Calculated properties

Within OFR2, GaNiPd2 [P4/mmm] is found to have a net magnetic moment μ of 0.17 μB per atom.
NiInF6 [R-3] (-1.5% strain applied along the [0001] axis) was studied in HSE06 (remark: doubtful: the run may have ended in a false, metastable or unconverged electronic or spin state), where its net magnetic moment μ equals 0.12 μB per atom.
Within mBEEF, tetragonal RuSrO3 [I4/mcm] is found to have a net magnetic moment μ of 0.40 μB per atom. In experiments on RuSrO3 (orthorhombic), the saturation moment per atom is 0.28 μB (low temperature).
Bi2SmO4Br [P4/mmm] was studied in mBEEF, where its net magnetic moment μ equals 0.63 μB per atom.
Within r²SCAN, Mn2La2O3Te2 [Immm] is found to have a net magnetic moment μ of 0.00 μB per atom.
Within HSE06, Ti3Ta2C2N3 [P-6m2] is found to have a net magnetic moment μ of 0.25 μB per atom.
Ni2AuAg [Fm-3m] (on the lattice of Ni2AuSn) was studied in rSCAN, where its net magnetic moment μ equals 0.19 μB per atom.
Within LDA, RuPbTeO6 [P312] (biaxially strained by -1% in the (0001) plane) is found to have a net magnetic moment μ of 0.22 μB per atom.
SnAl2Fe3 [P-3m1] was studied in LDA, where its net magnetic moment μ equals 0.19 μB per atom.
VLa2MgO6 [R-3] was studied in MS-PBEl, where its net magnetic moment μ equals 0.10 μB per atom.
Within AM05, InCd2Co4Mn [Pmmm] is found to have a net magnetic moment μ of 0.75 μB per atom.
Pt2FeMg [P4/mmm] (biaxially strained by +0.5% in the (001) plane) was studied in LDA, where its net magnetic moment μ equals 0.85 μB per atom.
FeLu2KO6 [R-3] was studied in PBEsol, where its net magnetic moment μ equals 0.30 μB per atom.
BiGd2O2 [I4/mmm] (biaxially strained by -2% in the (001) plane) was studied in PBEsol+SOC, where its net magnetic moment μ equals 2.77 μB per atom.
cubic FeLaO3 was studied in PBEsol, where its net magnetic moment μ equals 0.55 μB per atom. In experiments on FeLaO3 (orthorhombic perovskite, Pnma), the saturation moment per atom is 0.0088 μB (single crystal, in a saturating field, weak ferromagnetic moment of canted antiferromagnet, bulk).
Within PBEsol, CrSc2N3 [I4/mmm] (in the unit cell of Sc2TiN3) is found to have a net magnetic moment μ of 0.45 μB per atom.
Within MS-PBEl, FeVF6 [R-3] ((0001) biaxial strain, ε∥ = +2%, ε⊥ = 0) is found to have a net magnetic moment μ of 0.38 μB per atom.
IrMn3Hf2 [R-3m] (biaxially strained by -1% in the (11-20) plane) was studied in PBEsol (remark: not the ground state; doubtful), where its net magnetic moment μ equals 0.25 μB per atom.
Within r²SCAN+SOC, Mg3Ir2Fe [P4/mmm] (remark: not the ground state) is found to have a net magnetic moment μ of 0.52 μB per atom.
Within HSE06, Mn2Cd2SSe3 [R3m] (remark: not the ground state) is found to have a net magnetic moment μ of 1.25 μB per atom.
Within PBEsol+SOC, PtMn3C [P-4m2] (in the unit cell of Mn3PtN) is found to have a net magnetic moment μ of 0.00 μB per atom.
Mn4Mg4Si3Ge [I4mm] was studied in r²SCAN (remark: not the ground state), where its net magnetic moment μ equals 0.83 μB per atom.
Within GAM, AlTiCo10 [Imm2] (remark: doubtful) is found to have a net magnetic moment μ of 1.24 μB per atom.
Within LDA, RhIrMnHf [F-43m] is found to have a net magnetic moment μ of 1.18 μB per atom.
Co4N [Pm-3m] was studied in vdW-DF2, where its net magnetic moment μ equals 1.25 μB per atom.
AlNiFeTi [F-43m] (biaxially strained by +3% in the (001) plane) was studied in HSE06 (remark: doubtful), where its net magnetic moment μ equals 0.25 μB per atom.
L10 FeNi [P4/mmm] (-3% strain applied along the [100] axis) was studied in WC, where its net magnetic moment μ equals 1.59 μB per atom. Experimentally, unstrained Fe0.5Ni0.5 (alloy, Fm-3m) has a saturation moment per atom of 1.69 μB (experimental value quoted from Swartzendruber et al.).
Ba2OsBiO6 [R-3] (at 1.5 GPa) was studied in r²SCAN (remark: not the ground state), where its net magnetic moment μ equals 0.30 μB per atom.
Cu3Au-type Ni3Mn (+2% strain along the [110] axis, no transverse cell relaxation) was studied in MVS, where its net magnetic moment μ equals 1.41 μB per atom. Experiment gives unstrained Ni3Mn (Cu3Au type, Pm-3m) a saturation moment per atom of 1.1 μB (0 K, ordered).
Within r²SCAN, AlMn2Mo [Fm-3m] (biaxially strained by -4.5% in the (001) plane) (remark: doubtful) is found to have a net magnetic moment μ of 1.32 μB per atom.
Within r²SCAN, Ni5Cd [P4/mmm] is found to have a net magnetic moment μ of 0.54 μB per atom.
Pt3Ni2Cd [P4/mmm] was studied in PBEsol, where its net magnetic moment μ equals 0.33 μB per atom.